Compound & Symmetry & System & Functional & Remark & Result & measured \\
\hline
NiPd & P-3m1, No. 164 & -1% biaxial strain parallel to (0001) & r²SCAN & - & net magnetization 0.53 μB per atom & - \\
GaAs & P63mc & on the lattice of GaP & GGA-PBEsol & - & calculated Eg^dir 0.923 eV & unstrained GaAs (zincblende, F-43m): band gap = 1.42 eV (300 K, spectroscopic ellipsometry) \\
InGa2YN4 & P3m1 & - & GGA-PBEsol & - & lowest q = 0 optical phonon frequency ν_opt (minus sign if imaginary) 52.44 cm^-1 & - \\
ZnLiSb & P63mc, No. 186 & +2.4% [010] uniaxial strain & LDA & doubtful: the gap is so narrow that the bands may be inverted & electron effective mass m* 0.14 m_0 & - \\
CaCNP & R3m & - & GGA-PBEsol & - & lowest q = 0 optical phonon frequency ν_opt (minus sign if imaginary) 143.8 cm^-1 & - \\
PX-phase TiPbO3 & - & +1% biaxial strain parallel to (001) & GGA-PBEsol & - & electron effective mass m* 1.03 m_0 & - \\
GaSe & - & sheet & HSE06@PBE & - & calculated band gap 2.58 eV & - \\
fcc Fe & Fm-3m & - & SevenNet-l3i5 (machine-learned potential) & not the ground state & aggregate compressional wave velocity VP 4.968 km s⁻¹; polycrystalline transverse sound velocity 2.813 km s⁻¹; ΘD (elastic) 423.2 K & Fe (Im-3m): longitudinal speed of sound = 5.85 km/s (polycrystal, 293 K); Fe (phase not stated): Debye temperature = 467 K (calorimetric, approximate high-temperature limit); Fe (α, Im-3m): transverse speed of sound = 3.24 km/s (298 K) \\
Sn3ScSi4 & Pm-3m, No. 221 & - & GGA-PBE & - & density of electronic states g(E) within roughly 0.2 eV on either side of the Fermi level 0.613 states/eV per atom & - \\
PbFeRu2 & Fm-3m, No. 225 & - & SevenNet-l3i5 (machine-learned potential) & - & arithmetic mean of the Voigt and Reuss shear moduli 36.91 GPa; Young's modulus (Voigt–Reuss–Hill average) 102.4 GPa; stiffness matrix element C11 180.0 GPa; stiffness matrix element C12 136.8 GPa; stiffness matrix element C44 52.89 GPa; isotropic Poisson ratio (VRH) 0.387 & - \\
ordered Ga0.75Al0.25N & P-43m, No. 215 & - & GGA-PBE & - & ΔHf -0.82 eV per atom & - \\
SrPdGa3 & Cmcm & - & r²SCAN & - & density of electronic states g(E) within roughly 0.2 eV on either side of the Fermi level 0.279 states/eV per atom & - \\
ordered Ga0.25In0.75N & Pm, No. 6 & - & GGA-PBE & - & V/N 14.9 Å3/atom & - \\
AlTi6BSb & P-6, No. 174 & - & PET-OMat-S (machine-learned potential) & - & lowest q = 0 optical phonon frequency ν_opt (minus sign if imaginary) 126.2 cm^-1 & - \\
Ni3PtGeSi3 & Pm, No. 6 & +1.5% biaxial strain parallel to (001) & PET-OMat-S (machine-learned potential) & - & V/N 13.5 Å3/atom & - \\
CsCl-type CoSi & Pm-3m, No. 221 & +3.6% biaxial strain parallel to (111) & GGA-PBEsol & - & net magnetization 0.26 μB per atom & - \\
AlIn2Sb3 & I-4m2, No. 119 & - & PBE+D3 & - & V/N 33.8 Å3/atom & - \\
Sn3In2Ag2Au3 & Pm, No. 6 & - & optB88-vdW & doubtful: it includes the strain energy of another functional's geometry & ΔHf 0.04 eV per atom & - \\
V3CuNa3O8 & P-1, No. 2 & - & PBE+U & - & V/N 11.4 Å3/atom & - \\
ordered YSc0.5In0.5N2 & I4/mmm, No. 139 & -1% biaxial strain parallel to (110) & PBE0 & - & calculated Eg^dir 2.177 eV & - \\
CuCl2 & - & sheet, uniaxial strain of +1.5% in the sheet plane, transverse to the shortest primitive vector & GGA-PBE & - & maximum atom-resolved spin moment 0.058 Bohr magnetons; elastic strain energy -0.332 meV atom⁻¹; uniaxial stress (tension positive) 0.046 N/m & - \\
MnAg5AsO6 & P-31c, No. 163 & - & r²SCAN & - & net magnetization 0.38 μB per atom & - \\
Ta2O5 & C2/m & - & PET-MAD-S 1.6 (machine-learned potential) & - & V/N 17.3 Å3/atom & Ta2O5 (Pmmm): volume = 12.73 Å³/atom (diffraction) \\
SnIn3Cu4 & Pmm2, No. 25 & - & r²SCAN & - & maximum distance from Sn to its first-shell neighbors 2.787 Å & - \\